Within DFT-r2SCAN, Si1 U2 [I4/mcm] is found to have a largest site-resolved magnetic moment of 1.37 Bohr magnetons, a magnetic polarization J of 0.00 T, a magnitude of the spin polarization at the Fermi level of 0.0 % and an energy by which FM order is favored over the best competing order of -18 meV per magnetic atom.
Within r2SCAN+U, Mn1 O4 S1 [Pnma] is found to have a computed electronic band gap of 4.65 eV.
Within r2SCAN+U, Cr1 Mn5 O8 [C2/m] is found to have a crystallographic density D_x of 4.86 g/cc.
Within r2SCAN+rVV10, RbK3Pt2C4 [P21/m] is found to have an average volume per atom of 23.9 Å^3/atom.
tetragonal spinel MnV₂O₄ [I4₁/a] (u: 6.8, double counting: following, kelvin: 600) was studied in PBEsol+DMFT at 600 K with U = 6.8 eV, paramagnetic, where its computed paramagnetic-phase band gap from dynamical mean-field theory equals 1.0 eV, its largest long-lived local moment along one axis in paramagnetic DMFT equals 4.8 Bohr magnetons and its largest equal-time local moment ⟨m_z²⟩^(1/2) from dynamical mean-field theory (DMFT) equals 4.84 Bohr magnetons.
Cs1 F6 Sb1 [R-3] was studied in DFT-HSE06, where its computed electronic band gap equals 7.83 eV.
B2 Ni4 Sc1 [I4₁/amd] was studied in DFT-r2SCAN, where its crystallographic density D_x equals 7.03 g/cc, its E_hull (compound itself excluded from the hull) equals 34 meV per atom, its cohesive energy equals 5.48 eV/atom and its total DOS at the Fermi energy equals 0.44 per eV per atom.
Al1 Cd1 In1 Te4 [I-4] was studied in DFT-HSE06, where its formation energy from the elements equals -0.56 eV/atom.
Within r2SCAN+U, Cr1 H2 Mn1 O4 [Pc] is found to have an average volume per atom of 9.2 Å^3/atom.
I6 Li2 Tc1 [C2/m] (transition: Néel) was studied in PBE force theorem, Monte Carlo, where its Néel temperature T_N from force-theorem exchange parameters equals 51 K.
Fe1 O2 Rb1 [I-42d] was studied in DFT-r2SCAN, where its average volume per atom equals 16.8 Å^3/atom. As measured, Fe1 O2 Rb1 (Pbca) has a volume of 16.86 Å³/atom (298 K, diffraction).
Within DFT-r2SCAN, Co1 Mn1 O4 [P-42₁m] is found to have an average volume per atom of 8.8 Å^3/atom.
Cu1 Ni1 Sc3 Si1 [Cmcm] was studied in DFT-r2SCAN, where its formation energy from the elements equals -0.53 eV/atom.
Ba1 Cd1 Sn1 [P6₃/mmc] was studied in the RPA on formation and cohesion (on PBEsol's orbitals) (remark: from white Sn), where its compound formation energy from RPA total energies equals -0.63 eV/atom.
Within r2SCAN+rVV10, Ca1 Na2 S5 Sc2 [R3m] is found to have a crystallographic density D_x of 2.71 g/cc, an E_hull (compound itself excluded from the hull) of 66 meV per atom and a cohesive energy of 4.89 eV/atom.
C1 Si1 [Pbca] was studied in DFT-r2SCAN, where its average volume per atom equals 10.8 Å^3/atom. In experiments on C1 Si1 (R3m), the volume is 10.33 Å³/atom (diffraction).